DFT (PBEsol) predicts that trigonal Hf2TiAu9 in P-3m1 has a total magnetic moment per atom of 0.15 μ_B/atom.

DFT (PBEsol) predicts that TiSTe in P-6m2 has a total magnetic moment per atom of 0.03 μ_B/atom.

HSE06 hybrid DFT predicts that trigonal BaGd2O3 in P-3m1 (remark: not the ground state) has a total magnetic moment per atom of 2.39 μ_B/atom.

HSE06 hybrid DFT gives monoclinic ZrVSe2Te2 in P2/m a total magnetic moment per atom of 0.23 μ_B/atom.

PBEsol+SOC predicts that MnRu2Ga in R-3m has a total magnetic moment per atom of 0.00 μ_B/atom.

SCAN+rVV10 predicts that trigonal Fe2Si in P-3m1 (+2.25% shear strain between [0001] and [11-20]) (remark: doubtful) has a total magnetic moment per atom of 0.67 μ_B/atom.

r²SCAN+rVV10 gives Cu2MnSiSe4 in I-42m (+0.8% biaxial strain in the (001) plane) a total magnetic moment per atom of 0.62 μ_B/atom.

HSEsol gives YMnSi in P4/nmm a total magnetic moment per atom of 1.15 μ_B/atom.

AM05 predicts that Ni3In in Pm-3m (-2.4% uniaxial strain along [001]) has a total magnetic moment per atom of 0.17 μ_B/atom.

DFT (PBEsol) predicts that rhombohedral ZnCrF6 in R-3 (+2.4% uniaxial strain along [0001]) has a total magnetic moment per atom of 0.25 μ_B/atom.

HSE06 hybrid DFT gives tetragonal Sc2HfCo3 in P4/mmm a total magnetic moment per atom of 0.21 μ_B/atom.

vdW-DF2 gives monoclinic Cd3Cu2ZnO6 in C2 a total magnetic moment per atom of 0.14 μ_B/atom.

r2SCAN meta-GGA predicts that quaternary Heusler CrFeCoGa in F-43m (remark: doubtful: the cells may be in different spin or electronic states, so their differences needn't come from the stated change) has a total magnetic moment per atom of 0.97 μ_B/atom. As measured, CrFeCoGa (F-43m) has a saturation moment per atom of 0.5175 μB (cubic quaternary Heusler, LiMgPdSn type, 8 K, magnetisation isotherm).

PBEsol+SOC predicts that trigonal HfVPtS6 in P3m1 (on the lattice of HfNbPtS6) has a total magnetic moment per atom of 0.11 μ_B/atom.

DD-r²SCANH gives cubic NaMoTl2F6 in Fm-3m a total magnetic moment per atom of 0.30 μ_B/atom.

HISS gives orthorhombic Gd2Co2Si5Ge in Amm2 a total magnetic moment per atom of 1.39 μ_B/atom.

vdW-DF gives trigonal Ba3FeNb2O9 in P-3m1 a total magnetic moment per atom of 0.27 μ_B/atom.

optB86b-vdW predicts that HgMn4S2Te3 in R3m (remark: not the ground state) has a total magnetic moment per atom of 1.96 μ_B/atom.

HSE06 hybrid DFT gives tetragonal La2NiO2 in I4/mmm a total magnetic moment per atom of 0.20 μ_B/atom.

r²SCAN+rVV10 gives tetragonal CoCu2SiSe4 in I-42m (remark: not the ground state) a total magnetic moment per atom of 0.37 μ_B/atom.

HSE06 hybrid DFT predicts that wolframite-type NiMoO4 in P2/c (remark: not the ground state) has a total magnetic moment per atom of 0.33 μ_B/atom.

SCAN+rVV10 gives trigonal NiRe2O8 in P-3m1 (+3% biaxial strain in the (0001) plane) a total magnetic moment per atom of 0.18 μ_B/atom.

r2SCAN meta-GGA predicts that Co4HfGa3 in Im-3m has a total magnetic moment per atom of 0.19 μ_B/atom.

DFT-LDA predicts that trigonal Ba2TiMnSe6 in P-3m1 (+2.25% biaxial strain in the (0001) plane) (remark: not the ground state) has a total magnetic moment per atom of 0.29 μ_B/atom.

DFT (PBEsol) predicts that monoclinic SrCaTi2F10 in C2 has a total magnetic moment per atom of 0.14 μ_B/atom.

PBEsol+SOC gives tetragonal NaMnSb in P4/nmm a total magnetic moment per atom of 0.00 μ_B/atom.

BEEF-vdW gives triclinic VZr2Se3S3 in P1 a total magnetic moment per atom of 0.11 μ_B/atom.

mBEEF gives rhombohedral PdNiCl6 in R-3 (remark: not the ground state) a total magnetic moment per atom of 0.25 μ_B/atom.

HSE06 hybrid DFT gives monoclinic FePtNi10 in C2/m (-0.8% uniaxial strain along [010]) a total magnetic moment per atom of 1.05 μ_B/atom.

r²SCAN+rVV10 predicts that tetragonal RhNi2Co3 in P4/mmm has a total magnetic moment per atom of 1.35 μ_B/atom.

r2SCAN meta-GGA gives TaCo2Al in Fm-3m (-2.25% biaxial strain in the (001) plane) a total magnetic moment per atom of 0.50 μ_B/atom. When unstrained TaCo2Al (L2_1, Fm-3m) is measured, the saturation moment per atom is 0.375 μB.

DFT (PBEsol) predicts that Ba2LaRuO6 in R-3 (+2% uniaxial strain along [0001]) (remark: not the ground state) has a total magnetic moment per atom of 0.30 μ_B/atom.